Simulation summary

HSE06 gives Pb2Zn2Ba3Ge2 (Cm) a volume of 31.3 Å³/atom.
r2SCAN gives Mg2Zn2CdSe4Te (Cm) (Cm order with 50% unlike pairs) a volume of 26.6 Å³/atom.
Measurements on C10H2F4O2S (P-1) at ambient pressure find a volume of 11.88 Å³/atom (120 K, diffraction). r²SCAN+D4 gives C10H2F4O2S (P-1) (pressurized to 4 GPa) a volume of 9.8 Å³/atom.
PBEsol predicts that Be2Cd3Se4Te (R3m) (uniaxially strained by +3% along [0001]) has a volume of 24.8 Å³/atom.
PBEsol predicts that gamma-molybdenum monocarbide has a volume of 10.2 Å³/atom.
HSE06 predicts that Au5NiBi (P4/mmm) has a volume of 19.3 Å³/atom.
rev-vdW-DF2 gives ordered In0.5Al0.5Sb (R3m) (biaxial ε_∥ = -2%, (0001) plane) a volume of 32.3 Å³/atom.
LAK gives ScGaBr6 (Fm-3m) a volume of 35.3 Å³/atom.
r2SCAN gives Ag2Au7 (P-31m) a volume of 17.5 Å³/atom.
HSE06 gives Mo4AuGeC2 (P-6m2) (-0.8% uniaxial strain along [11-20]) a volume of 13.4 Å³/atom.
In experiments on unstrained AgCNS (Pnnm), the volume is 20.16 Å³/atom (diffraction). r2SCAN predicts that orthorhombic AgCNS (Pnnm) (uniaxially strained by +1% along [001]) has a volume of 20.1 Å³/atom.
EAM (force field) predicts that AlNi2Ti (Fm-3m) has a volume of 13.9 Å³/atom.
AM05 predicts that Ca2ZrTaO6 (Fm-3m) has a volume of 13.2 Å³/atom.
SG4 gives SnIn5Ru6 (Cmmm) a volume of 16.2 Å³/atom.
PBEsol predicts that MgCd2Y3Au2Ag (Ama2) has a volume of 22.0 Å³/atom.
PET-OMAD-S+D3(BJ) (machine-learned potential) predicts that Al2Ga2PSb3 (P1) (P1-type order, 50% pairs of dissimilar atoms) has a volume of 25.5 Å³/atom.
r2SCAN gives AlScIn2O6 (C2/m) a volume of 11.0 Å³/atom.
r²SCAN+D3(BJ) gives As2OS2 (C2/m) a volume of 18.9 Å³/atom.
SCAN gives scandium monobismuthide (Pm-3m) a volume of 25.1 Å³/atom.
SevenNet-0 (machine-learned potential) gives NiFeY2Ge4 (Amm2) a volume of 18.1 Å³/atom.
LDA gives CSe2 (P42/mnm) (at 4.5 GPa) a volume of 20.9 Å³/atom.
LDA gives VHf2Si2 (P4/mbm) a volume of 15.7 Å³/atom.
r2SCAN predicts that Sc2Pb2O5 (P4/mmm) has a volume of 14.8 Å³/atom.
PBEsol predicts that La2Mg (I4/mmm) has a volume of 31.3 Å³/atom.
PET-OMat-S+D3(BJ) (machine-learned potential) predicts that La2CCl2 (P-3m1) has a volume of 25.5 Å³/atom.
PBEsol predicts that Co8MoWTi2 (P3m1) has a volume of 11.7 Å³/atom.
PBEsol predicts that MgSn3PbSe5 (Cm) (+0.5% uniaxial strain along [001]) has a volume of 25.8 Å³/atom.
r2SCAN predicts that Ac2CdO4 (I4/mmm) has a volume of 16.9 Å³/atom.
Experimentally, unstrained GaFe3 (Pm-3m) has a volume of 12.67 Å³/atom (diffraction). r2SCAN gives L12 GaFe3 (uniaxially strained by +2% along [110]) a volume of 12.1 Å³/atom.
PBEsol predicts that ZrTi2C3 (Immm) has a volume of 10.9 Å³/atom.
optB88-vdW predicts that Sc3SbIn2F14 (Imm2) has a volume of 15.4 Å³/atom.
PBEsol predicts that Fe2AgSbTe4 (Fmm2) (remark: not the ground state) has a volume of 29.0 Å³/atom.